Computed values

Formula	Case	Functional	min. optical phonon freq. at Γ (imag. as negative) [cm⁻¹]	Average lattice thermal conductivity at 300 K [W m⁻¹ K⁻¹]	300 K lattice thermal conductivity (LTC) transverse to the c axis [W m⁻¹ K⁻¹]	c-axis lattice thermal conductivity at 300 K [W m⁻¹ K⁻¹]	κl,avg (300 K, no isotope scattering) [W m⁻¹ K⁻¹]	measured
wurtzite InAs	ε_biax = -3% in the (0001) plane	r2SCAN meta-GGA	39.91	25.66	24.38	28.22	25.71	InAs (P63mc): thermal conductivity 14 W/(m K) (nanostructure, 70 nm, along c, 295 K, 3-omega on suspended single nanowires)